| crystal | symmetry | system | functional | magnetization M [μB per atom] | expt. |
|---|---|---|---|---|---|
| FeCoNi | P3m1 | - | LAK | 1.79 | Fe0.333Co0.333Ni0.333 (alloy, Fm-3m): saturation moment per atom = 1.702 μB (5 K, SQUID magnetometry) |
| full-Heusler Co2MnGa | - | - | DFT (PBEsol) | 1.02 | saturation moment per atom = 1.01 μB (cubic Heusler) |
| CoNiAl2(110) slab | No. 123 | 6.1 Å film | DFT (PBE) | 0.05 | - |
| RuCoSi2(100) slab | No. 4 | 9.1 Å film | DFT (PBEsol) | 0.00 | - |